Simulation summary

Crystal & Symmetry & System & Method & Remark & Result & measured \\
\hline
HfS$_{2}$SeTaTe & Pm, #6 & - & HSE06 hybrid DFT & - & density of electronic states g(E) within roughly 0.4 eV on either side of the Fermi level 0.334 states/eV per atom & - \\
Al$_{3}$Pt$_{2}$(11$\bar{2}$0) surface & P$\bar{3}$m1, #164 & 4.2 Å thick layer & DFT (PBEsol) & - & specific surface energy 1.61 J m-2 & - \\
AlClH$_{4}$Na$_{2}$O$_{4}$ & P4/nmm, #129 & neutral sodium monovacancy (V$_{\mathrm{Na}}$), supercell size: 48 atoms, reference: pure elements & HSE06 hybrid DFT & doubtful: it includes the strain energy of another functional's geometry & defect formation enthalpy ΔH$_{f}$ 6.34 eV & - \\
TlSbTeO6 & P312 & neutral Xe interstitial, 27-atom cell, from the pure elements & DFT (PBEsol) & - & defect formation enthalpy ΔH$_{f}$ 2.56 eV & - \\
ordered Cd$_{0.25}$Zn$_{0.75}$S & Pmn2$_{1}$, #31 & - & HSE06 hybrid DFT & - & calculated electronic band gap 2.90 eV & Cd0.25Zn0.75S (alloy, P63mc): band gap 3.2 eV (film, optical absorption) \\
Ba2Sr4Bi3O2 & I4/mmm & (101) surface, 9.9 Å film & HSE06 hybrid DFT & - & work function Φ 2.99 eV & - \\
AsAuO$_{3}$ & C2/m, #12 & - & SevenNet-l3i5 (machine-learned potential) & - & softest optical mode frequency at q = 0 (negative if unstable) 76.40 cm⁻¹ & - \\
Cs$_{4}$IrS$_{4}$ & C2/m, #12 & - & r2SCAN meta-GGA & not the ground state; doubtful: the gap is so narrow that the bands may be inverted & m$_{e}$* 1.68 m_e & - \\